Calculated properties

marcasite-type OsP2 was studied in HSEsol, where its volume equals 14.3 Å³/atom. Experiment gives OsP2 (Pnnm) a volume of 14.64 Å³/atom (diffraction). Within revPBE, CeSi [Pnma] is found to have a net moment of 0.47 μB/atom. Measurements on it find a saturation moment per atom of 0.875 μB (orthorhombic FeB-type, single crystal). rock-salt AgCl [Fm-3m] was studied in HSEsol, where its lattice constant a equals 5.483 Å. As measured, AgCl (Fm-3m) has a = 5.547 Å (sodium chloride structure). Within DFT-PBEsol, hexagonal GaN is found to have a lattice constant a of 3.187 Å and a lattice constant c of 5.191 Å. In the lab, GaN (P63mc) shows a = 3.189, c = 5.186 Å (wurtzite, single crystal, 5e+19 carriers per cm³, 298 K, high-pressure grown platelets). Cs2W3O9(TeO3) [P63] was studied in HSEsol, where its volume equals 15.8 Å³/atom. Measurements on it find a volume of 16.03 Å³/atom (296 K, diffraction). Within B3LYP, antifluorite Na2Se is found to have a calculated band gap of 3.32 eV. Within HSE06+D3, Cu3SbSe3 [Pnma] is found to have a calculated least direct gap of 1.67 eV. Ti2GaN [P63/mmc] was studied in PBE+D3, where its energy of formation equals -1.29 eV/atom. AuI [P42/ncm] was studied in PBE0, where its calculated band gap equals 4.16 eV. zircon-type YbVO4 was studied in HSE06+D3, where its lattice constant a equals 6.995 Å and its lattice constant c equals 6.192 Å. Experimentally, it has a = 7.034, c = 6.243 Å (tetragonal). Within r2SCAN+D4, InTe [Fm-3m] is found to have a volume of 29.8 Å³/atom. In experiments on it, the volume is 29.22 Å³/atom (diffraction). Tl4Ta2S11 [P-1] was studied in PBE0, where its calculated least direct gap equals 3.11 eV. Within r2SCAN0, Re3B [Cmcm] is found to have a volume of 12.1 Å³/atom. In experiments on Re3B (Cmcm), the volume is 12.21 Å³/atom (diffraction). EuIrGe3 [I4mm] was studied in PBEsol, Reuss's bound at 300 K, on the crystal relaxed again in that, where its bulk modulus equals 101 GPa. In experiments on EuIrGe3 (I4mm), the bulk modulus is 101.4 GPa (powder, synchrotron XRD in neon). B2 ScRh was studied in r2SCAN+D4, where its lattice constant a equals 3.199 Å. When ScRh (Pm-3m) is measured, a = 3.204 Å (CsCl type). rock-salt BaO was studied in LAK, where its energy of formation equals -2.75 eV/atom. In the lab, it shows a formation enthalpy of -2.88 eV/atom (rock salt). Within r2SCAN0, GdAlO3 perovskite [Pnma] is found to have an isotropic shear modulus of 132 GPa, an isotropic Young's modulus of 328 GPa, an isotropic Poisson's ratio of 0.245, an elastic constant C11 of 322 GPa, an elastic constant C12 of 129 GPa and an elastic constant C13 of 126 GPa. Experimentally, it has a shear modulus of 120 GPa (perovskite, isotropic aggregate value). BaIn2O4 [P21/c] was studied in HSEsol, where its lattice constant a equals 10.323 Å, its lattice constant b equals 5.784 Å, its lattice constant c equals 14.310 Å and its cell angle β equals 110.06 degrees. zinc-blende AlP [F-43m] was studied in DFT-PBE, where its static permittivity equals 10.4. In the lab, AlP (F-43m) shows a static permittivity of 9.8 (zincblende). KZn4(BO3)3 [P2/c] was studied in r2SCAN+D4, where its lattice constant a equals 6.845 Å, its lattice constant b equals 4.981 Å, its lattice constant c equals 12.406 Å and its cell angle β equals 92.16 degrees. aeschynite-type CaTa2O6 was studied in hybrid DFT (HSE06), where its volume equals 12.4 Å³/atom. In experiments on CaTa2O6 (Pnma), the volume is 12.41 Å³/atom (diffraction). Within r2SCANh, YSi2 [P6/mmm] is found to have an energy of formation of -0.53 eV/atom. Within QSGW with the vertex, La2O2Te [I4/mmm] (on the r2SCAN structure) is found to have a calculated least direct gap of 3.77 eV. spinel NiCr2O4 [Fd-3m] was studied in optB88-vdW, where its isotropic shear modulus equals 31.1 GPa, its isotropic Young's modulus equals 88.3 GPa, its isotropic Poisson's ratio equals 0.421, its elastic constant C11 equals 200 GPa, its elastic constant C12 equals 178 GPa and its elastic constant C13 equals 178 GPa. In experiments on it, the C11 is 252 GPa (spinel) and the C12 is 140 GPa (spinel). Ca3Ga3TaSi2O14 [P321] was studied in r2SCAN0, where its bulk modulus equals 118 GPa. Within B3LYP, B3 MgS (on the r2SCAN structure) is found to have a calculated band gap of 4.99 eV. O'3-NaNiO2 [C2/m] was studied in HSE06+D3, where its calculated least direct gap equals 2.67 eV. gamma-Ni2SiO4 was studied in BEEF-vdW, where its calculated least direct gap equals 1.46 eV. Within rVV10, zircon-type LuPO4 [I41/amd] is found to have an elastic constant C33 of 365 GPa, an elastic constant C44 of 78.9 GPa and an elastic constant C66 of 22.1 GPa. Experiment gives LuPO4 (I41/amd) a C33 of 382 GPa (Brillouin scattering), a C44 of 84.6 GPa (Brillouin scattering) and a C66 of 21.7 GPa (Brillouin scattering). α-Li3BO3 was studied in PBE+D3, where its volume equals 8.5 Å³/atom. When it is measured, the volume is 8.74 Å³/atom (diffraction). Within r2SCAN+U, Ca2Fe2O5 [Pnma] is found to have an elastic constant C33 of 227 GPa, an elastic constant C44 of 68.6 GPa and an elastic constant C66 of 65.5 GPa. Within revPBE+D3, fluorite-type CoSi2 [Fm-3m] is found to have a longitudinal speed of sound of 7.68 km/s, a transverse speed of sound of 3.84 km/s and a Debye temperature of 553 K. As measured, it has a Debye temperature of 520 K (calorimetric, low-temperature specific heat).